When TaCoP (space group Pnma) is calculated with PBE, the energy of formation is -0.83 eV per atom.

We ran PBEsol on CuAlNBr (space group I212121) (-0.8% biaxial strain in the (001) plane) and found that its volume is 16.1 Å³ per atom.

When trigonal Cr2Nb2C3Si (space group P3m1) (+0.5% isotropic strain within the (0001) plane) is calculated with LDA, the net moment is 0.14 μB per atom.

When Sr2TiN2F2 (space group I4/mmm) (at 10 GPa) is calculated with PBE (remark: doubtful: the gap is so narrow that the bands may be inverted), the mean electron mass is 0.13 electron masses.

When hexagonal Ba3SrTa2O9 (space group P6_3/mmc) (-2.4% isotropic strain within the (10-10) plane) is calculated with PBEsol, the mean electron mass is 1.15 electron masses.

We ran PBEsol on trigonal PbV5Ge6 (space group P3m1) (remark: doubtful: the cell's symmetry or starting geometry may have kept it from a lower structure) and found that its density of states within about 0.4 eV of the Fermi level is 0.982 states/eV per atom, its spin polarisation near the Fermi level is 28.16 % and its largest spin moment on one atom is 1.417 μB.

When Sn3SSeTe (space group P3m1) is calculated with r2SCAN, the energy of formation is -0.34 eV per atom.

When VMnB4 (space group Pmmm) is calculated with PBEsol, the volume is 7.5 Å³ per atom.

We ran rVV10 on Sr2ZrSnO6 (space group I4/m) (+0.75% biaxial strain in the (001) plane) and found that its calculated smallest direct gap is 4.094 eV.

When a 2D sheet of WReS3Se is calculated with LDA (remark: doubtful: it includes the strain energy of another functional's geometry), the energy of formation is -0.61 eV per atom.

When orthorhombic Pb2SbVO6 (space group Pmm2) is calculated with PBEsol, the volume is 13.2 Å³ per atom.

We ran PBEsol on HfTiN2 (space group Pmmn) (+1.5% biaxial strain in the (001) plane) and found that its density of states within about 0.2 eV of the Fermi level is 0.380 states/eV per atom.

We ran PET-OMat-S (machine-learned potential) on cubic TaMnNiAl (space group F-43m) and found that its longitudinal speed of sound in a polycrystal is 5.318 km/s, its transverse speed of sound in a polycrystal is 2.600 km/s and its elastic Debye temperature is 366.1 K.

We ran PBE on a 2D sheet of NbMo2S3Se3 (ε_biax = +1% in plane) (remark: doubtful) and found that its work function is 5.47 eV.

When wurtzite CdTe (space group P6_3mc) (uniaxially strained by +1% along [1-100]) is calculated with r2SCAN0, the calculated smallest direct gap is 2.584 eV. Experimentally, CdTe (P63mc) has a band gap of 1.47 eV (film, UV-Vis absorption).

When rhombohedral YAlO3 (space group R-3c) (R-3c starting geometry) is calculated with optB88-vdW, the calculated smallest direct gap is 5.135 eV.

We ran LAK on tetragonal Ti2NbN3 (space group I4/mmm) (+1.5% isotropic strain within the (001) plane) and found that its density of states within about 0.2 eV of the Fermi level is 0.443 states/eV per atom.

When trigonal ordered Si0.5Ge0.25Sn0.25 (space group P3m1) (uniaxially strained by -2.25% along [1-100]) is calculated with r2SCAN, the density of states within about 0.2 eV of the Fermi level is 0.073 states/eV per atom, the energy relative to the unstrained cell is 4.514 meV/atom and the uniaxial stress, positive in tension is -2.558 GPa.

We ran PBEsol on orthorhombic MgBe4SSe4 (space group Imm2) and found that its volume is 17.9 Å³ per atom.

We ran PBEsol on rhombohedral Ga3Al2N3Bi2 (space group R3m) and found that its density is 6.970 g/cm³, its mean distance to the nearest neighbour is 2.102 Å, its lattice constant a is 3.186 Å, its lattice constant c is 58.78 Å and its mean distance from the N site to its 4 nearest neighbours is 1.947 Å.

We ran PBEsol on Al2PAs (space group Cm) and found that its lowest optical phonon at the zone centre (negative if imaginary) is 74.92 cm⁻¹, its mean electronic relative permittivity is 8.943 and its long-wavelength refractive index (mean over directions) is 2.990.

We ran PBE+U on tetragonal Eu2Os2PtGa10 (space group P4/mbm) and found that its net moment is 0.00 μB per atom.

We ran PBEsol on CuNi2O3 (space group C2/m) (-1.6% uniaxial strain along [001]) and found that its lattice constant a is 5.120 Å, its lattice constant b is 8.841 Å, its lattice constant c is 5.013 Å, its density is 7.150 g/cm³, its mean distance to the nearest neighbour is 1.994 Å and its shortest distance from Ni to its first shell of neighbours is 1.982 Å.

When monoclinic AlGaNAs (space group Pc) (lattice fixed to that of AlGaNP) is calculated with PBE, the mean distance to the nearest neighbour is 2.043 Å and the mean distance from the As site to its 4 nearest neighbours is 2.341 Å.

When rhombohedral CsScPBr (space group R3m) is calculated with PBE (remark: doubtful), the hole mass (harmonic mean over directions) is 1.702 m_e.

We ran PBE+D3(BJ) on hexagonal MoSSe (space group P-6m2) (+2% isotropic strain within the (0001) plane) and found that its strain normal to the (0001) plane is -0.713 %.

When tetragonal PtNiSi (space group I-4m2) (lattice fixed to that of PtPdSi) is calculated with PBEsol, the mean distance to the nearest neighbour is 2.454 Å and the mean distance from the Ni site to its 4 nearest neighbours is 2.454 Å.

We ran PBEsol on monoclinic ordered PtGe0.5Si0.5 (space group P2_1/m) and found that its volume is 15.6 Å³ per atom.

We ran PBEsol on triclinic ordered Si0.5Ge0.5O2 (space group P1) (P1 site ordering, fraction of unlike pairs = 62%) (remark: doubtful) and found that its energy relative to the P21 order is -12.93 meV/atom.

We ran SevenNet-0 (machine-learned potential) on hexagonal Zr3Cu4Ga2 (space group P-62m) and found that its lowest optical phonon at the zone centre (negative if imaginary) is 64.63 cm⁻¹.

We ran WC on L10 CoPt and found that its net moment is 1.10 μB per atom. Experiment gives it a net moment of 1.2 μB/atom.

When cubic Ba2AlNbO6 (space group Fm-3m) is calculated with PBEsol, the shear modulus (Hill average) is 104.4 GPa, the Young's modulus (Hill average) is 260.9 GPa, the Poisson's ratio (Hill average) is 0.250, the longitudinal speed of sound in a polycrystal is 6.925 km/s and the transverse speed of sound in a polycrystal is 4.000 km/s.